DFT results

crystal, space group, system, theory, remark, computed least direct gap [eV], measured
orthorhombic TlHgCl3, Pnma, -, r2SCANh, -, 3.79, "band gap 2.74 eV (single crystal, 292 K, optical absorption edge)"
trigonal Cs2HfF6, P-3m1, -, "HSE06, corrected for spin-orbit coupling", -, 9.35, -
Y3Ga5O12, Ia-3d, -, B3LYP, -, 5.50, "band gap 6.6 eV (garnet, 298 K)"
brucite Mg(OH)2, P-3m1, -, HSE06, -, 6.15, -
orthorhombic Pb2(VO)3(SeO3)5, Pnma, -, LAK, -, 2.03, -
orthorhombic CsYCdSe3, Cmcm, at the r2SCAN+rVV10 geometry, G0W0 from r2SCAN, -, 3.78, "optical gap 2.54 eV (for light along the 11.1 Å axis, at an unstated temperature, by optical absorption, on a single crystal)"
monoclinic RbBiGeS4, P2_1/c, at the r2SCAN+rVV10 geometry, DD-RSH-CAM with spin-orbit coupling, -, 2.86, -
perovskite SmCrO3, -, -, BEEF-vdW, 4f levels left out, 1.69, -
monoclinic AuTeI, P2_1/c, -, r2SCAN, -, 1.18, "optical gap 0.9 eV (approximate value, spectral reflectance)"
monoclinic BaIn2O4, P2_1/c, geometry optimized with r2SCAN, DD-r2SCANH with spin-orbit coupling, -, 3.61, "band gap 2.8 eV (monoclinic, powder, diffuse reflectance)"
cristobalite-type BPO4, -, geometry optimized with r2SCAN, HSE06 with spin-orbit coupling, -, 9.75, -
orthorhombic Zn2PN3, Cmc2_1, -, B3LYP, -, 5.20, -
A15 V3Sn, Pm-3n, -, HSEsol, -, 0.41, -
α-SnS, Pnma, -, HSE06, -, 1.65, "smallest direct gap 1.3 eV (orthorhombic, approximate)"
chalcopyrite CuGaS2, -, -, revPBE+D3, -, 0.99, band gap 2.43 eV (chalcopyrite)
Sm2O3, C2/m, -, PBE+D3, 4f levels left out, 3.94, "Sm2O3 (B-form, C2/m): optical gap 5.04 eV (film, 298 K, UV absorption edge)"
orthorhombic CsSc(SeO3)2, Pnma, geometry optimized with r2SCAN, G0W0 from PBE, -, 7.01, "optical gap 5.2 eV (298 K, UV-vis diffuse reflectance)"
alpha-TeO2, P41212, -, "HSE06, corrected for spin-orbit coupling", -, 4.09, "smallest direct gap 3.79 eV (alpha-TeO2 (paratellurite), powder, diffuse reflectance spectroscopy)"
trigonal SrBi2O6, P-31m, -, "HSE06, corrected for spin-orbit coupling", -, 3.08, -
orthorhombic Cs2ZnSn3Se8, P2_12_12_1, -, r2SCAN+rVV10, -, 1.51, band gap 2.12 eV (orthorhombic)
cubic Rb2S, -, -, r2SCAN+rVV10, -, 2.69, -
orthorhombic InBr, Cmcm, -, HSE06, -, 2.01, "smallest direct gap 2.33 eV (2 K, polarised reflection)"
monoclinic YCd4O(BO3)3, Cm, geometry optimized with r2SCAN, QSGW with the vertex, -, 5.56, -
tetragonal CsPb2Br5, I4/mcm, -, HSEsol, -, 4.09, -